DFT results

r²SCAN predicts that lanthanum indate in R-3c, rhombohedral has an average volume per atom of 14 Å³ per atom. Experiment gives LaInO3 (Pnma) a volume of 13.97 Å³/atom (295 K, diffraction).